First-principles data

1. Cu3Au-type HfRh<sub>3</sub>: RPBE lattice constant a 3.972 angstrom [measured: a = 3.911 Å (Cu3Au type)]
2. δ-YH<sub>2</sub> (space group Fm-3m, #225): DFT-PBEsol lattice constant a 5.153 angstrom [measured: a = 5.205 Å]
3. Ca (space group Im-3m): DFT (r2SCAN) (remark: the lattice has imaginary phonons at 295 K in one or more functionals) lattice constant a 4.424 angstrom [measured: a = 4.477 Å (γ (bcc), above 464 C)]
4. polar orthorhombic (Pca21) HfO2 with Zr on 25% of the cation sites, with the dopants filling adjacent cation planes in turn, normal to the polar phase's c axis, stress-free, Hf24Zr8O64 cell: DFT (r2SCAN) a 5.257 angstrom, lattice constant b 5.040 angstrom, lattice constant c 5.069 angstrom
5. hexagonal wurtzite Ga<sub>0.75</sub>Sc<sub>0.25</sub>N with compensating cation and N vacancies at sublattice site fractions of 4.17% and 4.17% respectively, unstressed, disorder represented by a single Ga<sub>34</sub>Sc<sub>12</sub>N<sub>46</sub> quasirandom cell: DFT (LDA) a 3.213 angstrom, lattice constant c 5.170 angstrom
6. rock-salt GaN co-doped with 16.7 at.% Mg and 16.7 at.% Si (cation basis), unstressed, disorder represented by a single Ga<sub>32</sub>Mg<sub>8</sub>Si<sub>8</sub>N<sub>48</sub> quasirandom cell: DFT (r2SCAN) (remark: not checked against measurements) a 4.190 angstrom
7. D022 Al3V (space group I4/mmm), D022 structure: DFT-PBEsol lattice constant a 3.7378 angstrom, lattice parameter c 8.2453 angstrom [measured: a = 3.777, c = 8.324 Å (powder X-ray diffraction)]
8. wz-GaN with a cation-site La concentration of 33.3%, (0001) film, equibiaxial strain -1%, one SQS realization, cell contents Ga<sub>32</sub>La<sub>16</sub>N<sub>48</sub>: r2SCAN+rVV10 (remark: not checked against measurements) a 3.397 angstrom, lattice constant c 5.572 angstrom
9. polar orthorhombic (Pca21) Hf<sub>0.25</sub>Zr<sub>0.75</sub>O<sub>2</sub> with Y on 12.5% of the cation sites and compensating vacancies on 3.12% of the O sites, unstressed, disorder represented by a single Zr<sub>21</sub>Hf<sub>7</sub>Y<sub>4</sub>O<sub>62</sub> quasirandom cell: DFT (r2SCAN) (remark: not checked against measurements; a more distorted form of the stress-free polar phase is lower) a 5.270 angstrom, lattice constant b 5.116 angstrom, lattice constant c 5.141 angstrom
10. rutile TiO<sub>2</sub>/GeO<sub>2</sub> (100) superlattice, P2/m phase, 1/3 stacking of cation planes, no applied stress, in the undistorted rutile frame: DFT-PBEsol (remark: not checked against measurements) lattice constant a 4.481 angstrom, lattice parameter b 4.480 angstrom, lattice parameter c 2.887 angstrom, cell volume per formula unit 28.98 Å³, largest absolute difference between a cell angle and 90° 0.1 degrees
11. GaN, layered hexagonal, buckling suppressed by constraint, cation-site dopants Zn (8.33%) and Nb (4.17%), unstressed, disorder represented by a single Ga<sub>42</sub>Zn<sub>4</sub>Nb<sub>2</sub>N<sub>48</sub> quasirandom cell: DFT (r2SCAN) (remark: not checked against measurements) a 3.316 angstrom, lattice constant c 4.772 angstrom
12. rock-salt ZnO co-doped with 8.33 at.% Li and 8.33 at.% In (cation basis), unstressed, disorder represented by a single Zn<sub>40</sub>Li<sub>4</sub>In<sub>4</sub>O<sub>48</sub> quasirandom cell: DFT (LDA) (remark: not checked against measurements) a 4.239 angstrom
13. wz-GaN with a cation-site La concentration of 16.7%, (0001) film, equibiaxial strain -3%, one SQS realization, cell contents Ga<sub>40</sub>La<sub>8</sub>N<sub>48</sub>: r2SCAN+rVV10 (remark: not checked against measurements) a 3.214 angstrom, lattice constant c 5.450 angstrom
14. In-doped zinc-blende ZnO (4.17% of cation sites) with 2.08% compensating cation vacancies, unstressed, disorder represented by a single Zn<sub>45</sub>In<sub>2</sub>O<sub>48</sub> quasirandom cell: DFT-PBEsol (remark: not checked against measurements) a 4.566 angstrom
15. Ta<sub>2</sub>AlC MAX phase (space group P6<sub>3</sub>/mmc, #194): DFT-PBEsol lattice constant a 3.0681 angstrom, lattice parameter c 13.8511 angstrom [measured: a = 3.08 Å (powder, X-ray diffraction)]
16. polar orthorhombic (Pca21) Hf0.5Zr0.5O2 with Ga on 6.25% of the cation sites and compensating vacancies on 1.56% of the O sites, (001) film at +1% biaxial strain, one quasi-random Hf15Zr15Ga2O63 cell: DFT (r2SCAN) (remark: not checked against measurements) a 5.316 angstrom, lattice constant b 5.089 angstrom, lattice constant c 5.046 angstrom
17. wurtzite AlN with La on 8.33% of the cation sites, (0001) film at -1% biaxial strain, one quasi-random Al44La4N48 cell: DFT (LDA) (remark: not checked against measurements) a 3.130 angstrom, lattice constant c 5.073 angstrom
18. wurtzite AlN co-doped with Mg (8.33% of cation sites) and Si (8.33% of cation sites), (0001) film, equibiaxial strain +1%, one SQS realization, cell contents Al<sub>40</sub>Mg<sub>4</sub>Si<sub>4</sub>N<sub>48</sub>: r2SCAN+rVV10 (remark: not checked against measurements) a 3.140 angstrom, lattice constant c 4.952 angstrom
19. rutile TiO2 with 1 Ba for Ti and 1 O vacancy in 16 formula units, lowest arrangement found, stress-free, space group P1, the ideal rutile cell's axes a ≤ b: DFT (LDA) (remark: not checked against measurements; the rutile cell is partly reconstructed; the rutile cell can't hold a distortion that may lower it) lattice constant a 4.531 angstrom, lattice parameter b 4.661 angstrom, lattice parameter c 2.948 angstrom, cell volume per formula unit 31.12 Å³, largest absolute difference between a cell angle and 90° 1.1 degrees
20. Sc-doped rocksalt AlN with 41.7% of the cation sites substituted, unstressed, disorder represented by a single Al<sub>28</sub>Sc<sub>20</sub>N<sub>48</sub> quasirandom cell: DFT (LDA) a 4.213 angstrom
21. YAuGe (space group P63mc): DFT (r2SCAN) lattice constant a 4.420 angstrom, lattice parameter c 7.423 angstrom [measured: a = 4.41, c = 7.309 Å (diffraction)]
22. wz-GaN with a cation-site La concentration of 8.33%, (0001) film, equibiaxial strain -1%, one SQS realization, cell contents Ga<sub>44</sub>La<sub>4</sub>N<sub>48</sub>: r2SCAN+rVV10 (remark: not checked against measurements) a 3.216 angstrom, lattice constant c 5.282 angstrom
23. B2 MgAg (space group Pm-3m): DFT-PBEsol lattice constant a 3.283 angstrom [measured: a = 3.302 Å (diffraction)]
24. wurtzite GaN co-doped with Ca (8.33% of cation sites) and Ti (8.33% of cation sites), (0001) film, equibiaxial strain -2%, one SQS realization, cell contents Ga<sub>40</sub>Ca<sub>4</sub>Ti<sub>4</sub>N<sub>48</sub>: DFT (r2SCAN) (remark: not checked against measurements) a 3.181 angstrom, lattice constant c 5.288 angstrom